Relaxed structures from a DFT study of Co on Ta's site in Ta3N5 (Cmcm)

They can include metastable forms and reference structures, such as a clean host or a free molecule. Learned potentials proposed many of the starting structures, and made any amorphous part.

A periodic cell (CoN50Ta29, charge +3, atomic moments summing to 1 μB), relaxed in r2SCAN with forces of up to 0.23 eV/Å left:
80
Lattice="0 -10.2616 0 0 0 10.2984 -9.6807 -5.1308 0" pbc="T T T"
Ta -7.749 -11.637 0.594
Ta -3.89 -11.644 0.601
Ta -9.623 -6.494 0.624
Ta -5.752 -6.496 0.615
Ta -1.912 -6.523 0.682
N -1.912 -1.974 0.736
N -9.665 -12.263 0.762
N -5.822 -12.255 0.75
N -7.701 -7.11 0.75
N -3.839 -7.115 0.781
N -9.676 -14.927 1.219
N -7.676 -9.787 1.212
N -3.842 -9.796 1.218
N -5.853 -4.659 1.215
N -1.981 -4.641 1.239
Ta -7.641 -8.272 2.548
N -9.649 -7.51 2.541
Ta -1.997 -3.081 2.54
N -7.771 -12.691 2.599
Ta -3.82 -8.297 2.607
N -5.74 -7.61 2.589
N -1.9 -7.556 2.571
Ta -5.844 -3.128 2.57
N -3.893 -2.446 2.565
Ta -9.651 -13.446 2.663
N -7.816 -9.772 3.923
N -3.79 -9.806 3.94
N -5.711 -4.664 3.903
N -1.827 -4.572 3.89
N -9.495 -14.899 4.064
N -7.681 -7.089 4.348
Ta -9.619 -6.557 4.272
N -5.834 -12.253 4.388
Ta -1.891 -6.367 4.416
N -1.936 -1.97 4.376
Ta -3.898 -11.659 4.524
Ta -7.77 -11.637 4.531
N -3.774 -7.181 4.491
N -0.058 -7.15 4.471
Ta -5.743 -6.481 4.513
Ta -7.817 -8.862 5.748
Co -9.552 -13.855 5.758
Ta -4.057 -8.922 5.805
Ta -5.828 -3.77 5.777
Ta -1.925 -3.674 5.791
N -7.728 -13.429 5.895
N -5.873 -8.375 5.906
N -9.666 -7.96 5.902
N -3.839 -3.18 5.891
N -1.742 -9.364 6.102
N -5.819 -5.649 6.347
N -1.91 -5.644 6.296
N -4.07 -10.797 6.372
N -7.842 -10.715 6.365
N -0.949 -10.168 6.418
N -3.753 -7.822 7.562
N -0.047 -7.756 7.637
N -5.806 -13.002 7.701
Ta -7.785 -12.285 7.66
Ta -3.905 -12.293 7.71
N -7.71 -7.793 7.744
Ta -5.772 -7.132 7.74
N -1.938 -2.728 7.732
Ta -1.881 -6.949 7.816
Ta -9.665 -7.218 7.916
N -9.645 -5.6 9.002
N -3.806 -10.759 9.071
N -7.71 -10.747 9.061
N -5.747 -5.627 9.069
N -1.875 -5.573 9.114
N -7.762 -13.419 9.487
N -9.648 -8.318 9.529
N -5.725 -8.311 9.495
N -1.914 -8.254 9.549
N -3.89 -3.177 9.549
Ta -9.678 -13.982 9.694
Ta -7.644 -8.918 9.661
Ta -3.806 -8.913 9.7
Ta -5.836 -3.757 9.671
Ta -1.99 -3.716 9.736

A periodic cell (CoN50Ta29, charge +3, atomic moments summing to 2.8 μB), relaxed in r2SCAN with forces of up to 0.30 eV/Å left:
80
Lattice="0 -10.2616 0 0 0 10.2984 -9.6807 -5.1308 0" pbc="T T T"
Ta -7.743 -11.63 0.6
Ta -3.89 -11.63 0.606
Ta -9.626 -6.468 0.601
Ta -5.758 -6.482 0.617
Ta -1.93 -6.516 0.685
N -1.911 -1.958 0.739
N -9.672 -12.237 0.751
N -5.816 -12.243 0.759
N -7.707 -7.095 0.756
N -3.854 -7.105 0.788
N -7.676 -9.776 1.216
N -3.857 -9.786 1.228
N -0.006 -9.774 1.167
N -5.844 -4.647 1.221
N -2 -4.632 1.239
Ta -7.644 -8.27 2.547
N -9.655 -7.535 2.522
Ta -2.006 -3.086 2.532
Ta -9.661 -13.428 2.587
N -7.767 -12.69 2.586
Ta -3.826 -8.293 2.611
N -5.745 -7.603 2.601
N -1.91 -7.545 2.562
Ta -5.844 -3.122 2.572
N -3.893 -2.436 2.571
N -9.573 -14.978 3.885
N -7.807 -9.77 3.924
N -3.779 -9.797 3.948
N -5.727 -4.661 3.909
N -1.831 -4.573 3.892
Ta -9.637 -6.595 4.24
N -5.835 -12.251 4.399
N -0.046 -7.154 4.441
N -7.69 -7.086 4.363
Ta -1.881 -6.368 4.415
N -1.941 -1.979 4.39
Ta -7.767 -11.624 4.532
Ta -3.891 -11.646 4.528
N -3.768 -7.177 4.5
Ta -5.748 -6.481 4.511
Co -9.45 -13.946 5.538
Ta -7.822 -8.861 5.76
Ta -4.059 -8.898 5.819
Ta -5.807 -3.766 5.786
Ta -1.925 -3.695 5.801
N -7.722 -13.432 5.938
N -5.866 -8.38 5.902
N -9.675 -8.012 5.918
N -3.842 -3.183 5.904
N -1.67 -9.408 6.248
N -1.903 -5.659 6.296
N -5.811 -5.648 6.349
N -4.029 -10.785 6.375
N -7.843 -10.717 6.362
N -0.848 -10.208 6.426
N -3.769 -7.822 7.576
N -5.803 -12.995 7.712
Ta -7.785 -12.264 7.691
Ta -3.903 -12.282 7.716
N -7.704 -7.793 7.737
Ta -5.769 -7.119 7.744
N -1.942 -2.713 7.734
N -0.046 -7.67 7.779
Ta -1.883 -6.937 7.848
Ta -9.661 -7.224 7.905
N -9.644 -5.586 8.973
N -7.686 -10.732 9.067
N -3.818 -10.749 9.076
N -5.749 -5.615 9.072
N -1.903 -5.551 9.124
N -7.747 -13.407 9.511
N -9.648 -8.31 9.524
N -5.737 -8.292 9.507
Ta -0.004 -8.819 9.634
N -1.942 -8.248 9.566
N -3.886 -3.157 9.558
Ta -7.647 -8.905 9.669
Ta -3.824 -8.906 9.706
Ta -5.83 -3.745 9.673
Ta -1.991 -3.696 9.737

A periodic cell (CoN50Ta29, charge +6), relaxed in r2SCAN with forces of up to 0.73 eV/Å left:
80
Lattice="0 -10.2616 0 0 0 10.2984 -9.6807 -5.1308 0" pbc="T T T"
Ta -7.749 -11.626 0.61
Ta -3.902 -11.622 0.602
Ta -9.645 -6.507 0.636
Ta -5.747 -6.495 0.615
N -7.707 -7.118 0.745
Ta -1.921 -6.508 0.669
N -1.931 -1.974 0.741
N -9.667 -12.275 0.768
N -5.832 -12.245 0.757
N -3.831 -7.112 0.774
N -9.661 -14.934 1.246
N -7.662 -9.779 1.209
N -3.824 -9.779 1.216
N -5.857 -4.651 1.211
N -2 -4.633 1.229
Ta -7.643 -8.261 2.533
Ta -2.011 -3.097 2.537
Ta -9.649 -13.423 2.575
N -7.785 -12.668 2.607
Ta -3.815 -8.286 2.593
N -5.735 -7.597 2.594
N -9.661 -7.525 2.55
N -1.882 -7.523 2.579
Ta -5.833 -3.128 2.56
N -3.905 -2.442 2.567
N -3.795 -9.781 3.939
N -7.832 -9.75 3.922
N -5.746 -4.658 3.9
N -1.833 -4.593 3.901
N -9.517 -14.87 4.138
Ta -9.641 -6.591 4.29
N -5.839 -12.242 4.404
N -7.699 -7.078 4.35
Ta -1.901 -6.398 4.417
N -1.945 -1.96 4.377
Ta -7.734 -11.587 4.501
Ta -3.884 -11.627 4.507
N -3.766 -7.162 4.507
Ta -5.756 -6.481 4.499
N -0.026 -7.251 4.555
Co -9.357 -13.872 5.669
Ta -4.078 -8.901 5.807
Ta -7.815 -8.844 5.769
Ta -5.714 -3.79 5.773
Ta -1.903 -3.697 5.794
N -7.747 -13.434 5.851
N -5.879 -8.356 5.894
N -9.674 -7.963 5.892
N -3.833 -3.199 5.882
N -1.791 -9.474 6.225
N -5.788 -5.645 6.344
N -1.861 -5.648 6.292
N -4.042 -10.789 6.36
N -7.855 -10.709 6.354
N -0.931 -10.187 6.426
N -5.854 -12.986 7.647
N -3.751 -7.8 7.561
N -0.02 -7.803 7.588
Ta -3.897 -12.272 7.73
Ta -7.777 -12.204 7.721
N -7.712 -7.796 7.743
Ta -5.771 -7.11 7.749
N -1.946 -2.688 7.718
Ta -1.885 -6.954 7.813
Ta -9.664 -7.222 7.926
N -9.653 -5.613 9.021
N -7.738 -10.729 9.064
N -3.828 -10.749 9.062
N -5.765 -5.618 9.073
N -1.895 -5.57 9.102
N -7.77 -13.394 9.495
N -9.664 -8.32 9.533
N -5.718 -8.299 9.497
N -1.894 -8.247 9.529
N -3.915 -3.159 9.524
Ta -9.669 -13.996 9.672
Ta -7.638 -8.874 9.673
Ta -3.798 -8.905 9.695
Ta -5.851 -3.755 9.674
Ta -2.004 -3.714 9.731

A periodic cell (CoN50Ta29, charge +5, atomic moments summing to 0.9 μB), relaxed in r2SCAN with forces of up to 0.77 eV/Å left:
80
Lattice="0 -10.2616 0 0 0 10.2984 -9.6807 -5.1308 0" pbc="T T T"
Ta -7.743 -11.629 0.605
Ta -3.895 -11.627 0.6
Ta -9.636 -6.496 0.628
Ta -5.753 -6.488 0.613
Ta -1.922 -6.511 0.674
N -1.921 -1.97 0.739
N -9.666 -12.267 0.765
N -5.823 -12.246 0.751
N -7.707 -7.109 0.751
N -3.838 -7.109 0.777
N -9.676 -14.929 1.233
N -7.664 -9.78 1.21
N -3.831 -9.783 1.218
N -5.858 -4.648 1.209
N -2.006 -4.633 1.232
Ta -7.641 -8.264 2.535
N -9.657 -7.517 2.546
Ta -2.008 -3.087 2.534
Ta -9.648 -13.424 2.576
N -7.776 -12.673 2.598
Ta -3.818 -8.289 2.593
N -5.736 -7.605 2.594
N -1.885 -7.527 2.577
Ta -5.844 -3.125 2.561
N -3.902 -2.438 2.568
N -7.84 -9.759 3.916
N -3.785 -9.784 3.942
N -5.727 -4.658 3.9
N -1.825 -4.583 3.892
N -9.485 -14.878 4.106
Ta -9.629 -6.586 4.28
N -5.842 -12.242 4.405
N -7.689 -7.082 4.353
Ta -1.896 -6.381 4.419
N -1.943 -1.961 4.38
Ta -7.746 -11.597 4.511
Ta -3.89 -11.634 4.502
N -3.759 -7.165 4.505
N -0.034 -7.242 4.529
Ta -5.75 -6.482 4.5
Co -9.4 -13.886 5.664
Ta -7.821 -8.859 5.765
Ta -4.077 -8.898 5.815
Ta -5.741 -3.775 5.769
Ta -1.908 -3.699 5.79
N -7.761 -13.439 5.896
N -5.881 -8.366 5.895
N -9.675 -7.967 5.893
N -3.837 -3.199 5.884
N -1.77 -9.453 6.221
N -1.878 -5.652 6.298
N -5.792 -5.641 6.339
N -4.038 -10.79 6.362
N -7.847 -10.716 6.357
N -0.926 -10.194 6.416
N -3.754 -7.808 7.565
N -0.038 -7.773 7.637
N -5.839 -12.991 7.661
Ta -3.905 -12.276 7.722
Ta -7.788 -12.231 7.712
N -7.711 -7.795 7.736
Ta -5.771 -7.116 7.744
N -1.947 -2.695 7.715
Ta -1.876 -6.945 7.828
Ta -9.664 -7.222 7.927
N -9.651 -5.6 9.005
N -3.827 -10.751 9.066
N -7.729 -10.733 9.066
N -5.763 -5.62 9.069
N -1.865 -5.559 9.115
N -7.765 -13.404 9.498
N -9.656 -8.314 9.533
N -5.727 -8.3 9.496
N -1.911 -8.247 9.545
N -3.904 -3.164 9.532
Ta -9.677 -13.98 9.667
Ta -7.641 -8.892 9.668
Ta -3.808 -8.904 9.696
Ta -5.846 -3.752 9.669
Ta -2.003 -3.705 9.737

A periodic cell (CoN50Ta29, charge +5, atomic moments summing to 2.7 μB), relaxed in r2SCAN with forces of up to 0.84 eV/Å left:
80
Lattice="0 -10.2616 0 0 0 10.2984 -9.6807 -5.1308 0" pbc="T T T"
Ta -7.742 -11.626 0.594
Ta -3.897 -11.626 0.598
Ta -9.633 -6.507 0.637
Ta -5.754 -6.488 0.618
N -7.704 -7.113 0.749
Ta -1.927 -6.506 0.671
N -1.922 -1.969 0.735
N -9.666 -12.278 0.784
N -5.828 -12.247 0.752
N -3.836 -7.107 0.776
N -9.675 -14.928 1.246
N -7.668 -9.783 1.21
N -3.837 -9.78 1.22
N -5.865 -4.649 1.21
N -1.994 -4.634 1.232
Ta -7.637 -8.27 2.539
N -9.653 -7.524 2.55
Ta -2.012 -3.078 2.533
Ta -9.662 -13.41 2.579
N -7.78 -12.678 2.609
Ta -3.822 -8.295 2.601
N -5.738 -7.602 2.591
N -1.898 -7.536 2.579
Ta -5.841 -3.126 2.566
N -3.903 -2.433 2.565
N -7.806 -9.763 3.92
N -3.791 -9.79 3.945
N -5.705 -4.657 3.902
N -1.862 -4.56 3.891
N -9.461 -14.886 4.124
Ta -9.621 -6.595 4.285
N -5.841 -12.242 4.4
N -7.684 -7.09 4.355
Ta -1.92 -6.354 4.411
N -1.939 -1.95 4.378
Ta -7.75 -11.608 4.505
Ta -3.893 -11.639 4.516
N -3.776 -7.168 4.501
N -0.069 -7.166 4.507
Ta -5.747 -6.479 4.499
Co -9.437 -13.834 5.632
Ta -7.818 -8.86 5.763
Ta -4.075 -8.897 5.808
Ta -5.761 -3.786 5.776
Ta -1.917 -3.685 5.792
N -7.721 -13.439 5.886
N -5.88 -8.371 5.904
N -9.67 -7.965 5.891
N -3.835 -3.184 5.893
N -1.754 -9.461 6.214
N -5.81 -5.648 6.343
N -1.878 -5.645 6.295
N -4.046 -10.783 6.366
N -7.868 -10.721 6.354
N -0.928 -10.211 6.441
N -3.749 -7.799 7.558
N -0.037 -7.792 7.582
N -5.824 -12.982 7.683
Ta -7.777 -12.251 7.688
Ta -3.907 -12.277 7.718
N -7.71 -7.8 7.74
Ta -5.773 -7.118 7.75
N -1.937 -2.704 7.725
Ta -1.878 -6.952 7.817
Ta -9.662 -7.224 7.93
N -9.648 -5.608 9.019
N -3.813 -10.752 9.065
N -7.729 -10.742 9.06
N -5.756 -5.619 9.073
N -1.865 -5.567 9.111
N -7.774 -13.41 9.487
N -9.649 -8.311 9.54
N -5.72 -8.307 9.493
N -1.9 -8.248 9.535
N -3.899 -3.164 9.54
Ta -9.677 -13.998 9.683
Ta -7.636 -8.901 9.666
Ta -3.8 -8.913 9.699
Ta -5.844 -3.748 9.667
Ta -1.998 -3.705 9.732

A periodic cell (CoN50Ta29, charge +5, atomic moments summing to 4.4 μB), relaxed in r2SCAN with forces of up to 0.82 eV/Å left:
80
Lattice="0 -10.2616 0 0 0 10.2984 -9.6807 -5.1308 0" pbc="T T T"
Ta -7.756 -11.628 0.608
Ta -3.897 -11.632 0.599
Ta -9.629 -6.507 0.624
Ta -5.744 -6.487 0.612
N -7.696 -7.108 0.74
Ta -1.913 -6.506 0.672
N -1.921 -1.964 0.72
N -9.669 -12.276 0.773
N -5.833 -12.246 0.751
N -3.828 -7.107 0.778
N -9.678 -14.926 1.216
N -7.674 -9.779 1.209
N -3.838 -9.784 1.216
N -5.859 -4.649 1.209
N -1.981 -4.63 1.229
Ta -7.638 -8.249 2.532
N -9.657 -7.515 2.53
Ta -2.005 -3.073 2.521
Ta -9.674 -13.464 2.597
N -7.785 -12.708 2.609
Ta -3.818 -8.292 2.594
N -5.734 -7.594 2.586
N -1.891 -7.539 2.584
Ta -5.843 -3.127 2.557
N -3.896 -2.421 2.559
N -3.775 -9.784 3.946
N -7.769 -9.744 3.91
N -5.698 -4.656 3.9
N -1.893 -4.549 3.885
N -9.635 -14.9 4.105
N -7.69 -7.076 4.345
Ta -9.635 -6.57 4.267
N -5.825 -12.234 4.383
Ta -1.931 -6.337 4.402
N -1.938 -1.968 4.381
Ta -7.721 -11.575 4.485
Ta -3.879 -11.639 4.494
N -3.771 -7.167 4.498
N -0.042 -7.093 4.481
Ta -5.752 -6.48 4.497
Co -9.417 -13.673 5.622
Ta -4.078 -8.897 5.806
Ta -7.816 -8.849 5.763
Ta -5.737 -3.776 5.761
Ta -1.905 -3.68 5.792
N -7.678 -13.454 5.878
N -5.874 -8.361 5.89
N -9.666 -7.978 5.897
N -3.826 -3.17 5.902
N -7.839 -10.721 6.341
N -5.8 -5.641 6.338
N -1.875 -5.643 6.288
N -4.041 -10.786 6.366
N -1.871 -9.728 6.435
N -0.977 -10.39 6.576
N -3.752 -7.792 7.549
N -0.049 -7.778 7.572
N -5.829 -12.972 7.692
Ta -3.903 -12.287 7.732
Ta -7.761 -12.231 7.707
N -7.699 -7.806 7.737
Ta -5.763 -7.107 7.741
N -1.935 -2.696 7.727
Ta -1.884 -6.945 7.82
Ta -9.647 -7.226 7.92
N -9.628 -5.609 9.013
N -7.726 -10.739 9.061
N -3.815 -10.748 9.065
N -5.752 -5.615 9.067
N -1.867 -5.562 9.113
N -7.776 -13.403 9.483
N -9.644 -8.313 9.537
N -5.717 -8.299 9.494
N -1.905 -8.25 9.531
N -3.901 -3.168 9.537
Ta -9.68 -13.99 9.676
Ta -7.631 -8.897 9.667
Ta -3.801 -8.906 9.7
Ta -5.846 -3.749 9.668
Ta -1.992 -3.702 9.73

A periodic cell (CoN100Ta59, charge -2, atomic moments summing to 1.9 μB), relaxed in r2SCAN with forces of up to 0.18 eV/Å left:
160
Lattice="5.8084 -5.1308 10.2984 5.8084 -5.1308 -10.2984 13.553 5.1308 0" pbc="T T T"
Ta 15.493 -1.359 -9.68
N 13.561 -1.972 -9.543
N 5.807 -4.636 -9.039
Ta 9.672 -3.098 -7.724
Ta 13.551 -3.107 -7.724
N 11.63 -2.401 -7.724
N 15.487 -2.424 -7.723
N 5.807 -4.64 -6.406
N 9.677 -4.645 -6.374
N 13.551 -4.648 -6.375
N 15.49 0.488 -6.373
N 9.695 -1.973 -5.893
N 13.56 -1.972 -5.905
N 17.426 -1.966 -5.915
N 21.3 -1.965 -5.915
Ta 9.681 -6.491 -5.763
Ta 7.722 -1.407 -5.836
Ta 11.617 -1.369 -5.768
Ta 15.492 -1.359 -5.766
Ta 19.362 -1.332 -5.783
Ta 5.809 -3.735 -4.607
Ta 9.685 -3.755 -4.534
Ta 13.559 -3.762 -4.53
Ta 17.433 -3.758 -4.537
Ta 15.486 1.381 -4.533
N 3.871 -3.153 -4.4
N 7.747 -3.154 -4.402
N 11.625 -3.161 -4.383
N 15.495 -3.16 -4.386
N 19.365 -3.162 -4.394
N 13.548 1.976 -4.375
N 9.685 -5.609 -3.922
N 13.561 -5.614 -3.922
N 7.733 -0.498 -3.933
N 11.623 -0.482 -3.92
N 15.49 -0.478 -3.922
N 19.364 -0.471 -3.949
N 11.62 -7.826 -2.571
Ta 9.695 -7.141 -2.559
Ta 13.556 -7.149 -2.558
N 5.812 -2.695 -2.577
N 9.684 -2.7 -2.577
N 13.557 -2.7 -2.574
N 17.429 -2.692 -2.579
N 21.299 -2.692 -2.576
Ta 3.887 -2.01 -2.589
Ta 7.747 -2.018 -2.59
Ta 11.622 -2.023 -2.57
Ta 15.492 -2.016 -2.575
Ta 19.367 -2.001 -2.592
N 11.621 2.439 -2.569
N 15.491 2.44 -2.572
Ta 13.559 3.13 -2.555
N 9.695 -5.627 -1.217
N 13.545 -5.628 -1.217
N 17.433 -5.613 -1.228
N 21.298 -5.609 -1.226
N 3.878 -0.479 -1.227
N 7.754 -0.483 -1.227
N 11.623 -0.482 -1.224
N 15.49 -0.479 -1.225
N 19.358 -0.474 -1.235
N 3.875 -3.158 -0.761
N 7.753 -3.165 -0.761
N 11.619 -3.168 -0.759
N 15.486 -3.166 -0.764
N 19.356 -3.155 -0.773
N 9.686 1.971 -0.762
N 13.556 1.97 -0.755
N 9.679 -8.284 -0.749
N 13.556 -8.285 -0.747
Ta 5.813 -3.754 -0.629
Ta 9.683 -3.793 -0.612
Ta 13.553 -3.795 -0.612
Ta 17.426 -3.761 -0.622
Ta 21.293 -3.75 -0.617
Ta 7.75 1.369 -0.62
Ta 11.624 1.373 -0.613
Ta 15.492 1.377 -0.615
Ta 11.617 -8.864 -0.542
Ta 17.427 -6.5 0.62
Ta 3.873 -1.361 0.615
Ta 7.75 -1.371 0.614
Ta 11.618 -1.372 0.618
Ta 15.486 -1.368 0.616
Ta 19.362 -1.365 0.615
Ta 13.555 3.803 0.637
N 15.504 -7.104 0.744
Ta 9.703 -6.536 0.688
Ta 13.531 -6.537 0.687
N 21.282 -1.974 0.74
N 11.616 -7.124 0.788
N 5.811 -1.966 0.759
N 9.684 -1.967 0.762
N 13.554 -1.968 0.762
N 17.421 -1.971 0.754
N 11.618 3.165 0.766
N 15.492 3.166 0.766
N 9.685 -4.651 1.23
N 13.549 -4.651 1.23
N 5.809 -4.643 1.221
N 17.432 -4.644 1.224
N 21.298 -4.642 1.224
N 3.869 0.486 1.225
N 7.742 0.483 1.226
N 11.611 0.481 1.226
N 15.495 0.483 1.226
Co 11.615 -8.41 2.579
N 9.605 -7.495 2.574
N 13.624 -7.498 2.574
Ta 5.807 -3.111 2.575
Ta 9.678 -3.121 2.574
Ta 13.55 -3.12 2.575
Ta 17.426 -3.106 2.575
Ta 21.3 -3.096 2.574
N 3.879 -2.429 2.575
N 7.747 -2.431 2.575
N 11.617 -2.434 2.575
N 15.488 -2.429 2.575
N 19.347 -2.395 2.575
Ta 11.616 2.022 2.575
Ta 15.487 2.023 2.574
N 13.554 2.677 2.575
N 9.685 -4.651 3.919
N 13.55 -4.651 3.919
N 5.81 -4.643 3.929
N 17.433 -4.644 3.926
N 11.612 0.481 3.923
N 15.495 0.483 3.924
N 11.616 -7.129 4.353
N 5.81 -1.966 4.39
N 9.683 -1.967 4.388
N 13.553 -1.968 4.388
N 17.421 -1.971 4.396
N 21.282 -1.974 4.409
Ta 9.701 -6.536 4.462
Ta 7.749 -1.371 4.537
Ta 11.617 -1.372 4.533
Ta 15.485 -1.368 4.535
Ta 19.361 -1.366 4.537
Ta 5.814 -3.754 5.778
Ta 9.685 -3.793 5.761
Ta 13.553 -3.795 5.76
Ta 17.427 -3.761 5.772
Ta 15.493 1.377 5.764
N 3.875 -3.158 5.911
N 7.754 -3.165 5.911
N 11.62 -3.168 5.909
N 15.487 -3.167 5.914
N 9.697 -5.627 6.365
N 11.621 -0.482 6.374
N 15.489 -0.479 6.375
N 19.358 -0.473 6.385
N 9.684 -2.7 7.726
N 13.558 -2.7 7.724
Ta 11.622 -2.023 7.72
Ta 15.492 -2.016 7.725
N 19.364 -0.47 9.1
N 11.625 -3.161 9.533
Ta 9.685 -3.754 9.683

A periodic cell (CoN100Ta59, atomic moments summing to 1.8 μB), relaxed in r2SCAN:
160
Lattice="5.8084 -5.1308 10.2984 5.8084 -5.1308 -10.2984 13.553 5.1308 0" pbc="T T T"
Ta 15.489 -1.376 -9.686
N 13.552 -1.974 -9.539
N 5.803 -4.604 -9.019
Ta 9.669 -3.152 -7.724
Ta 13.549 -3.123 -7.725
N 11.614 -2.44 -7.724
N 15.487 -2.432 -7.724
N 9.693 -4.656 -6.368
N 13.552 -4.652 -6.372
N 5.808 -4.605 -6.429
N 15.474 0.478 -6.369
N 9.676 -1.964 -5.928
N 13.552 -1.975 -5.91
N 17.426 -1.959 -5.917
N 21.3 -1.961 -5.917
Ta 9.68 -6.508 -5.756
Ta 7.745 -1.395 -5.828
Ta 11.617 -1.373 -5.776
Ta 15.489 -1.376 -5.764
Ta 19.362 -1.322 -5.804
Ta 5.81 -3.752 -4.59
Ta 9.678 -3.762 -4.525
Ta 13.555 -3.764 -4.528
Ta 17.438 -3.755 -4.535
Ta 15.494 1.368 -4.528
N 11.614 -3.16 -4.395
N 15.492 -3.157 -4.39
N 3.877 -3.149 -4.415
N 7.739 -3.147 -4.418
N 19.366 -3.143 -4.402
N 13.558 1.976 -4.383
N 19.365 -0.466 -3.963
N 9.669 -5.61 -3.912
N 13.557 -5.615 -3.916
N 7.69 -0.498 -3.949
N 11.619 -0.485 -3.927
N 15.5 -0.48 -3.919
N 11.619 -7.838 -2.567
Ta 9.694 -7.144 -2.557
Ta 13.547 -7.146 -2.557
N 5.81 -2.707 -2.583
N 9.677 -2.701 -2.585
N 13.552 -2.701 -2.579
N 17.431 -2.694 -2.576
N 21.302 -2.695 -2.572
Ta 3.885 -2.013 -2.593
Ta 7.739 -2.016 -2.593
Ta 11.617 -2.018 -2.576
Ta 15.489 -2.018 -2.571
Ta 19.367 -2.007 -2.58
N 11.623 2.437 -2.576
N 15.494 2.436 -2.58
Ta 13.558 3.124 -2.573
N 9.739 -5.629 -1.2
N 13.498 -5.628 -1.202
N 17.427 -5.616 -1.224
N 21.308 -5.611 -1.232
N 3.862 -0.479 -1.238
N 7.748 -0.484 -1.235
N 11.622 -0.478 -1.227
N 15.481 -0.48 -1.225
N 19.362 -0.481 -1.236
N 3.872 -3.154 -0.765
N 7.749 -3.168 -0.768
N 11.616 -3.159 -0.762
N 15.487 -3.17 -0.763
N 19.366 -3.155 -0.768
N 9.684 1.974 -0.761
N 9.685 -8.281 -0.737
N 13.547 -8.278 -0.732
N 13.556 1.989 -0.748
Ta 11.618 -8.882 -0.563
Ta 5.812 -3.757 -0.627
Ta 9.686 -3.775 -0.613
Ta 13.547 -3.778 -0.612
Ta 17.426 -3.764 -0.621
Ta 21.302 -3.763 -0.625
Ta 7.747 1.367 -0.624
Ta 11.629 1.376 -0.616
Ta 15.487 1.376 -0.616
Ta 17.427 -6.503 0.626
Ta 3.872 -1.377 0.606
Ta 7.746 -1.372 0.609
Ta 11.616 -1.366 0.617
Ta 15.484 -1.366 0.618
Ta 19.356 -1.369 0.618
Ta 9.675 -6.522 0.674
Ta 13.556 -6.525 0.675
Ta 13.553 3.809 0.654
N 15.486 -7.095 0.777
N 5.812 -1.977 0.755
N 9.681 -1.97 0.759
N 13.552 -1.968 0.761
N 17.425 -1.969 0.756
N 21.301 -1.962 0.777
N 11.618 3.173 0.766
N 15.492 3.171 0.766
N 11.617 -7.158 0.909
N 21.282 -4.652 1.217
N 5.806 -4.65 1.22
N 9.671 -4.649 1.231
N 13.56 -4.649 1.23
N 17.432 -4.647 1.224
N 3.883 0.475 1.217
N 7.745 0.479 1.221
N 11.618 0.487 1.223
N 15.492 0.486 1.224
Co 11.61 -8.269 2.571
N 9.698 -7.588 2.573
N 13.535 -7.59 2.574
Ta 5.808 -3.115 2.574
Ta 9.677 -3.107 2.574
Ta 13.554 -3.107 2.574
Ta 17.428 -3.113 2.574
Ta 21.303 -3.144 2.573
N 3.877 -2.429 2.574
N 7.743 -2.426 2.575
N 11.616 -2.428 2.574
N 15.49 -2.424 2.574
N 19.36 -2.435 2.574
Ta 11.616 2.024 2.574
Ta 15.492 2.025 2.574
N 13.555 2.7 2.574
N 5.805 -4.65 3.928
N 9.671 -4.649 3.916
N 13.558 -4.65 3.917
N 17.43 -4.648 3.924
N 11.617 0.487 3.924
N 15.491 0.486 3.923
N 11.614 -7.159 4.237
N 5.811 -1.977 4.393
N 9.681 -1.97 4.389
N 13.552 -1.969 4.387
N 17.425 -1.969 4.391
N 21.3 -1.963 4.37
Ta 9.674 -6.522 4.475
Ta 7.745 -1.372 4.539
Ta 11.616 -1.366 4.532
Ta 15.484 -1.366 4.53
Ta 19.356 -1.369 4.53
Ta 5.813 -3.757 5.775
Ta 9.686 -3.776 5.76
Ta 13.548 -3.779 5.759
Ta 17.426 -3.765 5.768
Ta 15.488 1.376 5.763
N 3.873 -3.154 5.913
N 7.75 -3.167 5.916
N 11.616 -3.159 5.91
N 15.487 -3.17 5.911
N 9.737 -5.628 6.348
N 11.622 -0.478 6.375
N 15.482 -0.48 6.372
N 19.362 -0.481 6.384
N 9.677 -2.701 7.732
N 13.552 -2.701 7.725
Ta 11.617 -2.017 7.723
Ta 15.489 -2.019 7.718
N 19.366 -0.466 9.111
N 11.614 -3.16 9.542
Ta 9.679 -3.763 9.672
